Computed values

Crystal & Symmetry & Case & Theory & Calculated minimum vertical band gap [eV] & expt. \\
\hline
monoclinic InSe & C2/m & - & rev-vdW-DF2 & 1.035 & InSe (layered): smallest direct gap = 1.42 eV (optical) \\
BN & P$\bar{6}$m2, no. 187 & 2D sheet, 5 layers & PBE0@PBE & 6.596 & BN (hexagonal (layered), P63/mmc): smallest direct gap = 6.42 eV (film, 300 K, photocurrent excitation spectroscopy) \\
BAlNP & R3m & - & HSE06@PBE & 2.517 & - \\
Ge$_{4}$SSe$_{3}$ & Pmc2$_{1}$, no. 26 & 2D sheet, 2 layers & HSE06@PBE & 1.655 & - \\
Al$_{3}$PAsSb & Cm, no. 8 & - & HSE06@PBE & 1.470 & - \\
MgZnSe2 & - & (11-20) film, about 8 Å thick ({110} on the underlying cubic axes), with O for the outermost Se & HSE06+D3(BJ)-ATM & 2.724 & - \\
BiSbS$_{3}$ & Cm, no. 8 & - & HSE06+D3(BJ) & 0.819 & - \\
CdBiO$_{2}$Br & P2$_{1}$/m, no. 11 & (010) facet, 8.4 Å film & PBE+D3(BJ) & 2.908 & - \\